First-principles data

formula & space group & system & method & remark & average volume per atom [Å^3/atom] & observed \\
\hline
Br₆Cs₂IrLi & P3̄m1 & - & r2SCAN meta-GGA & - & 32.0 & - \\
CuPd₆Pt & Fm3̄m & - & EAM (force field) & - & 14.3 & - \\
MgS₃TeZn₃ & P3m1 & - & DFT (PBEsol) & - & 22.1 & - \\
Ru2IrSi3 & P4/mmm & - & PET-OMat-S (machine-learned potential) & - & 13.0 & - \\
BaPo & Fm-3m & - & DFT (PBEsol) & - & 44.4 & - \\
CN₅Nb₆ & P3̄m1 & - & r²SCAN+SOC & - & 10.8 & - \\
NbV₄ & R3̄m & P = 12 GPa & DFT (PBEsol) & - & 13.1 & - \\
CaHfO₃ & R3̄ & - & MS-PBEl & - & 13.8 & - \\
Br₂LiRb & Immm & uniaxial [100] strain of -0.75% & vdW-DF2 & - & 32.8 & unstrained Br2LiRb (Cmcm): volume 31.56 Å³/atom (diffraction) \\
gamma-N₄Sn₃ & - & - & r2SCAN meta-GGA & doubtful & 13.2 & - \\
CFeMgNi₂ & P4/mmm & - & DFT (PBEsol) & - & 10.6 & - \\
AgCNO & P2₁/m & (001) plane strained biaxially by -1% & HSE06+D3 & - & 15.8 & unstrained AgCNO (P21/m): volume 14.89 Å³/atom (diffraction) \\
Pt2AuAl & P4/mmm & - & optPBE-vdW & - & 15.9 & - \\
BaBiSe₃ & Imma & - & MS-PBEl & - & 32.6 & BaBiSe3 (P212121): volume 30.14 Å³/atom (diffraction) \\
Zr2Ge & I4/mcm & - & r2SCAN meta-GGA & - & 20.0 & - \\
TiRu6Rh & Fm-3m & - & r2SCAN meta-GGA & - & 13.7 & - \\
Hf₃MoSi₂ & P2/m & - & r2SCAN meta-GGA & - & 17.4 & - \\
C₄Fe₄LaY₃ & I4mm & - & DFT (PBEsol) & - & 14.9 & - \\
NNaO₃ & R32 & - & DFT-LDA & - & 11.7 & NNaO3 (R-3c): volume 12.28 Å³/atom (diffraction) \\
SrTe & P63/mmc & at 4.5 GPa & DFT-LDA & - & 32.1 & - \\
Mg₃Y & I4/mmm & - & r2SCAN meta-GGA & - & 24.9 & - \\
Cs4NaLi3Se4 & I-42m & - & PET-OMAD-S+D3(BJ) (machine-learned potential) & - & 27.1 & - \\
Br₃CsK₂ & Immm & P = 6 GPa & DFT (PBEsol) & - & 30.8 & - \\
CHfNbSi & Pmn2₁ & - & DFT (PBEsol) & - & 14.7 & - \\
O₆Pd₂Zr & P3̄1m & uniaxial [11̄00] strain of -1% & r2SCAN meta-GGA & - & 11.3 & - \\
alpha-cristobalite O₂Si & P4₁2₁2 & uniaxial [001] strain of +3% & PET-OMat-S (machine-learned potential) & - & 15.9 & unstrained O2Si (P41212): volume 14.27 Å³/atom (diffraction) \\
AgCdKS₂ & P2/c & - & r2SCAN meta-GGA & - & 26.5 & - \\
SnPb5S2Te4 & Cm & - & PET-OMAD-S (machine-learned potential) & - & 30.5 & - \\
Al₂AuNb & P4/mmm & (100) plane strained biaxially by -1% & HSE06 hybrid DFT & - & 15.9 & - \\
CoTa & Cmcm & - & MACE-MPA-0 (machine-learned potential) & - & 14.2 & - \\
AuLaO₂ & R3̄m & - & optPBE-vdW & - & 19.8 & - \\
Ba₂O₉SrZr₃ & P6₃/mmc & - & MACE-MPA-0 (machine-learned potential) & - & 15.8 & - \\